First-principles data

| Crystal | Space group | Case | Theory | Volume [Å³ per atom] | experiment |
|---|---|---|---|---|---|
| MgS (magnesium sulfide) | P4/nmm | - | r2SCAN+D3(BJ) | 20.1 | MgS (Fm-3m): volume = 17.61 Å³/atom (diffraction) |
| LaGeN2F | Cmcm | uniaxial [100] strain of -2.4% | HSE06 | 15.6 | - |
| RuAl (ruthenium aluminide) | P213 | - | LDA | 13.5 | RuAl (Pm-3m): volume = 13.39 Å³/atom (diffraction) |
| TiAs (titanium arsenide) | P63/mmc | - | LDA | 16.4 | - |
| CuCdAu2Sc2 | I4/mmm | - | PBEsol | 17.6 | - |
| TaW3 | Immm | +2% biaxial strain in the (001) plane | EAM (force field) | 16.7 | - |
| In4CuP4Se | R3m | - | HSE06 | 24.6 | - |
| AlZnZr2 | Pmmm | - | SCAN | 18.6 | - |
| SiGe | P21 | uniaxial [100] strain of -3% | PBEsol | 18.7 | - |
| InGaAl2N4 | P-42m | - | OFR2 | 11.9 | - |
| MoMgSrCdO6 | F-43m | - | r²SCAN | 12.0 | - |
| Zn4HgSSe4 | I-4m2 | - | r2SCAN+rVV10 | 23.0 | - |
| MoO2 | Fm-3m | - | PBEsol | 9.8 | MoO2 (P21/c): volume = 10.96 Å³/atom (diffraction) |
| InLa2CaO | P4/mmm | - | r²SCAN | 25.3 | - |
| CoPt8 | I4/mmm | - | r²SCAN | 14.9 | - |
| InSc2N3 | Pmmm | - | r²SCAN | 11.8 | - |
| PtCu3 | Pmm2 | - | MS-PBEl | 12.5 | - |
| ZnPb2O2BrCl | Cm | - | LDA | 19.5 | - |
| TaLiN2 | I-42d | - | r²SCAN | 13.1 | - |
| geikielite (magnesium titanate) | R-3 | - | PET-OMat-S+D3(BJ) (machine-learned potential) | 10.3 | volume = 10.25 Å³/atom (diffraction) |
| Ga2S2Se | Imm2 | - | PET-OMAD-S+D3(BJ) (machine-learned potential) | 21.0 | - |
| In3Sc | I4/mmm | - | r²SCAN | 23.0 | In3Sc (Pm-3m): volume = 22.18 Å³/atom (diffraction) |
| IrV2Ti2 | I4/mmm | - | HSE06 | 14.3 | - |
| niobium germanium carbide MAX phase | - | - | HSE06 | 14.1 | - |